First-principles data

- SnSi7 (space group P3m1), Si-site P (site 1 of 7), site fraction 1/28: WC density of states within about 0.4 eV of the Fermi level 0.167 states/eV per atom
- Sb3GaSe2S2Te2, 2D sheet: BLYP (remark: doubtful) ionization energy 4.62 eV
- SnGeS3 (space group P2_1/c): DFT (LDA) computed band gap 1.19 eV; vs measured: band gap 2.23 eV
- wurtzite AlAs (space group P63mc), (11-20) surface, 4.0 Å film: PET-OMat-S (machine-learned potential) surface energy 0.56 J/m2
- Ti5SiN8 (space group I-4), neutral N interstitial, 28-atom cell: revTPSS computed gap between filled and empty levels 0.156 eV
- Ni2AsI (space group P-6m2): PET-OMat-S (machine-learned potential) volume 17.9 Å³/atom
- Sc2AlIn3N6 (space group Cm): DFT-r2SCAN bulk modulus 152 GPa
- PbMgSe2 (11-20) surface (space group R-3m), 6.1 Å thick film: HSE06@PBE computed band gap 0.81 eV
- Si3C (11-20) surface (space group R3m), 6.6 Å thick film: DFT (LDA) density of states within about 0.2 eV of the Fermi level 0.340 states/eV per atom
- TiTaNbC3 (space group I4mm), neutral Ti vacancy, 30-atom cell, from the pure elements: DFT-PBE (remark: doubtful: it includes the strain energy of another functional's geometry) formation energy 5.76 eV
- B3As2Sb (space group P3m1), neutral missing As atom (site 1 of 2), supercell size: 24 atoms, reference: pure elements: PET-OMat-S (machine-learned potential) formation energy 4.04 eV
- Ga4Al2N5P (space group P3m1), neutral Ga vacancy (site 4 of 4), 36-atom cell: DFT (LDA) (remark: doubtful) density of states within about 0.4 eV of the Fermi level 0.182 states/eV per atom
- hcp Pd (space group P63/mmc): PET-OMat-S (machine-learned potential) volume 15.4 Å³/atom; vs measured: Pd (Fm-3m): volume 14.75 Å³/atom (diffraction)
- Cs2InAlBr2Cl4 (space group I4/mmm): SevenNet-0+D3(BJ) (machine-learned potential) (remark: doubtful: the cell and its end members may not have kept one structure) energy of mixing from Cs2InAlBr6 and Cs2InAlCl6 in the Fm-3m structure 2.692 meV/atom
- MgSiTe3 (space group R3m), 2D sheet, 3 layers thick: DFT-r2SCAN (remark: doubtful) work function 4.91 eV
- alpha-Pt2Si: DFT-r2SCAN density of states within about 0.2 eV of the Fermi level 0.240 states/eV per atom, mean Fermi velocity 11.14 10⁵ m/s